Calculated properties

hexagonal ordered Cr2Ga0.5Al0.5C (space group P-6m2) was studied in DFT-LDA, where its DOS within ~0.2 eV of EF equals 0.752 states/eV per atom.
Within r²SCAN, trigonal In2BAs3 (space group P3m1) (+1% uniaxial strain parallel to [0001]) is found to have a DOS within ~0.2 eV of EF of 0.049 states/eV per atom.
cubic AgIn (space group Pm-3m) was studied in AM05, where its DOS within ~0.2 eV of EF equals 0.396 states/eV per atom and its average vF equals 12.08 10⁵ m/s.
Within r²SCAN, Ag (space group Fm-3m) is found to have a DOS within ~0.2 eV of EF of 0.258 states/eV per atom, an average vF of 14.71 10⁵ m/s, a VRH shear modulus G of 29.98 GPa, a polycrystalline Young's modulus (Hill) of 82.08 GPa, a single-crystal elastic constant C11 of 125.6 GPa and a single-crystal elastic constant C12 of 93.87 GPa. As measured, it has a shear modulus of 27 GPa (approximate), a Young's modulus of 82.7 GPa (293 K, isotropic aggregate), a C11 of 124 GPa (fcc, 298 K) and a C12 of 90.7 GPa (fcc, single crystal, 298 K, adiabatic).
Within GGA-PBE, monoclinic Pt2RuTiSi4 (space group Pm) (under an applied pressure of 12 GPa) is found to have a DOS within ~0.2 eV of EF of 0.535 states/eV per atom.
Within GGA-PBE, WMo3N4 (space group P2/m) (+1% uniaxial strain along [010]) is found to have a DOS within ~0.2 eV of EF of 0.442 states/eV per atom, a ΔE vs. the undeformed cell of 1.428 meV/atom and a uniaxial stress σ (positive in tension) of 4.692 GPa.
Within GGA-PBEsol, Nb2CN (space group P3m1) is found to have a DOS within ~0.2 eV of EF of 0.686 states/eV per atom.
Within DFT-LDA, tetragonal Zr2CrB2 (space group P4/mbm) (remark: not the ground state) is found to have a DOS within ~0.2 eV of EF of 0.736 states/eV per atom, a spin polarization near the Fermi level of -12.11 % and a highest spin moment of any atom of 0.241 μB.
tetragonal MgGd2Ge2 (space group P4/mbm) was studied in GGA-PBEsol, where its DOS within ~0.2 eV of EF equals 0.338 states/eV per atom, its spin polarization near the Fermi level equals -4.47 % and its highest spin moment of any atom equals 6.822 μB.
L10 FeNi (+2% (001) biaxial strain) was studied in r²SCAN, where its DOS within ~0.2 eV of EF equals 0.624 states/eV per atom, its average vF equals 4.888 10⁵ m/s, its spin polarization near the Fermi level equals -55.02 % and its highest spin moment of any atom equals 2.898 μB. In experiments on unstrained FeNi (alloy, Fm-3m), the ordered moment is 2.6 μB (for Fe, neutron diffuse scattering).
ZrHf2Nb2N5 (space group Imm2) was studied in DFT-LDA, where its DOS within ~0.2 eV of EF equals 0.396 states/eV per atom.
orthorhombic ordered Hf0.5Zr0.5N (space group Pmmn) (+2% (001) biaxial strain) was studied in GGA-PBE (remark: doubtful), where its DOS within ~0.2 eV of EF equals 0.292 states/eV per atom.
Cr2SbTe (space group P-6m2) (-1.2% biaxial strain in the (0001) plane) was studied in GGA-PBEsol, where its DOS within ~0.2 eV of EF equals 0.590 states/eV per atom, its average vF equals 4.057 10⁵ m/s, its spin polarization near the Fermi level equals 28.85 %, its highest spin moment of any atom equals 2.892 μB, its ΔE vs. the undeformed cell equals 2.662 meV/atom and its average in-plane stress (tensile positive) equals -1.808 GPa.
orthorhombic ordered In0.5Ga0.5Sb (space group C222) was studied in r²SCAN, where its DOS within ~0.2 eV of EF equals 0.366 states/eV per atom and its average vF equals 11.17 10⁵ m/s.
Within PBEsol+SOC, purple plague (AuAl2) (space group Fm-3m) (+1.5% uniaxial strain along [001]) is found to have a DOS within ~0.2 eV of EF of 0.296 states/eV per atom and an average vF of 10.32 10⁵ m/s.
cubic Mn2PdAu (space group Fm-3m) was studied in rVV10 (remark: not the ground state), where its DOS within ~0.2 eV of EF equals 0.631 states/eV per atom, its average vF equals 5.849 10⁵ m/s, its spin polarization near the Fermi level equals -48.64 % and its highest spin moment of any atom equals 3.884 μB.
A sheet of TaSeS was studied in GGA-PBEsol, where its DOS within ~0.2 eV of EF equals 0.769 states/eV per atom.
Within r2SCAN+rVV10, TiCrN2 (space group P4/mmm) is found to have a DOS within ~0.2 eV of EF of 0.287 states/eV per atom, an average vF of 6.271 10⁵ m/s, a spin polarization near the Fermi level of -22.66 % and a highest spin moment of any atom of 2.563 μB.
Within vdW-DF, Ti2Ta2NbCo5 (space group P4/mmm) is found to have a DOS within ~0.2 eV of EF of 1.292 states/eV per atom.
hexagonal VSSe (space group P-6m2) (-1% (0001) biaxial strain) was studied in PBE+D3(BJ), where its DOS within ~0.2 eV of EF equals 0.539 states/eV per atom, its spin polarization near the Fermi level equals -19.93 %, its highest spin moment of any atom equals 0.691 μB, its ΔE vs. the undeformed cell equals 2.492 meV/atom and its average in-plane stress (tensile positive) equals -1.993 GPa.
Within DFT-LDA, trigonal VReS3Te (space group P3m1) is found to have a DOS within ~0.2 eV of EF of 0.888 states/eV per atom, a spin polarization near the Fermi level of -13.75 % and a highest spin moment of any atom of 0.328 μB.
tetragonal ordered W0.5Mo0.5O3 (space group P4/mmm) was studied in GGA-PBEsol (remark: doubtful), where its DOS within ~0.2 eV of EF equals 0.099 states/eV per atom.
TiNbCu4Al2 (space group P4/mmm) was studied in AM05, where its DOS within ~0.2 eV of EF equals 0.493 states/eV per atom.
Within r²SCAN, orthorhombic Ti3Nb2C2N3 (space group Imm2) (-2.25% (001) biaxial strain, out-of-plane dimension fixed) is found to have a DOS within ~0.2 eV of EF of 0.377 states/eV per atom, a ΔE vs. the undeformed cell of 24.96 meV/atom and an average in-plane stress (tensile positive) of -17.79 GPa.